We ran DFT (PBEsol) on ordered Sc0.8Al0.2N (No. 87) and found that its E_form is -1.88 eV atom⁻¹. When O3V2 (No. 62) is calculated with TPSS, the DOS near EF (about ±0.4 eV) is 0.537 states/eV per atom, the degree of spin polarisation around EF is 65.36 % and the largest single-site spin moment (m_max) is 1.657 μ_B. Experimentally, O3V2 (C2/c) has an ordered moment of 1.2 μB (for V, neutron diffraction). We ran DFT-LDA on N3Nb2Zr (No. 71) (+2% biaxial strain in the (001) plane) and found that its calculated VBM–CBM gap is 0.00 eV. We ran DFT (PBEsol) on ordered AlAs0.5Sb0.5 (No. 160) and found that its lattice parameter a is 4.188 Å, its c lattice constant is 20.57 Å, its calculated density is 3.995 g/cm3, its average nearest-neighbor distance ⟨dNN⟩ is 2.518 Å, its minimum distance from Sb to its nearest neighbors is 2.614 Å and its maximum distance from Sb to its first-shell neighbors is 2.662 Å. When face-centered cubic Au is calculated with r2SCAN+D3(BJ), the DOS near EF (about ±0.2 eV) is 0.268 states/eV per atom and the mean Fermi velocity ⟨vF⟩ is 14.33 10⁵ m/s. We ran r2SCAN meta-GGA on elpasolite (AlF6K2Na) (-2% biaxial strain in the (111) plane) and found that its V/N is 12.9 Å3/atom. Experimentally, unstrained AlF6K2Na (Fm-3m) has a volume of 13.36 Å³/atom (diffraction). When CaCu5-type Cu5Sr is calculated with DFT (PBEsol), the DOS near EF (about ±0.2 eV) is 0.480 states/eV per atom. We ran MACE-MPA-0+D3(BJ) (machine-learned potential) on ordered Ge0.25Si0.75O2 (No. 150) (+1% biaxial strain in the (0001) plane) and found that its V/N is 16.5 Å3/atom. When ordered Sn0.25Ge0.75O2 (No. 65) (-1.2% uniaxial strain along [010]) is calculated with PBE+D3, the hole effective mass (harmonic mean over directions) is 1.349 mₑ. When MoPtS4 (No. 10) (at 2 GPa) is calculated with rev-vdW-DF2, the lattice parameter a is 5.073 Å, the lattice parameter b is 3.382 Å, the c lattice constant is 6.225 Å, the calculated density is 6.521 g/cm3, the average nearest-neighbor distance ⟨dNN⟩ is 2.407 Å and the minimum distance from Mo to its nearest neighbors is 2.398 Å. We ran DFT (PBE) on ordered SrZr0.5Ti0.5O3 (No. 123) (remark: doubtful: it includes the strain energy of another functional's geometry) and found that its E_form is -3.19 eV atom⁻¹. We ran r2SCAN meta-GGA on AuCs (No. 221) (on the lattice of RbAu) and found that its calculated direct gap Eg,dir is 1.438 eV.